Computed values

Within HISS, Cd3Zn2Te5 (Cm, no. 8) is found to have a calculated minimum direct band gap of 2.018 eV and a directionally averaged hole effective mass (harmonic mean) of 0.242 m₀. Measurements on Zn0.40Cd0.60Te (alloy, F-43m) find a band gap of 1.84 eV (film, 4.5 K, exciton photoluminescence plus binding energy).

Within MS0, PtNi2B (010) (Cmcm, no. 63) (film thickness 8.3 Å) is found to have a calculated band gap of 0.0 eV.

Within DFT-HSE06, Ca2In3 (100) (Fdd2, no. 43) (film thickness 10.8 Å) is found to have an E_vac − E_F of 3.4 eV.

Y3ScAg2 (101) (P4/mmm, no. 123) (film thickness 13.6 Å) was studied in DFT-PBEsol, where its γ_surf equals 1.3 J m-2.

Within v2-sregTM, a neutral Ti-on-Al antisite (Ti_Al) in Ti2IrRhNi2Al2 (P-4m2, no. 115) (cell size N_atoms = 32) is found to have a mean density of states in a window of roughly ±0.4 eV centred on E_F of 0.800 states/eV per atom.

Within DFT-HSE06, LiBeN (001) (P21/c, no. 14) (film thickness 4.7 Å) is found to have an ionization potential of 5.6 eV.

PdPtSn (P-62m, no. 189) was studied in vdW-DF-cx (remark: doubtful), where its mean density of states in a window of roughly ±0.4 eV centred on E_F equals 0.284 states/eV per atom.

A neutral Hf monovacancy (v_Hf) in HfZrVS6 (R3, no. 146) (36 atoms per supercell, pure elements as reference) was studied in r2SCAN+D3(BJ), where its defect formation energy equals 7.3 eV.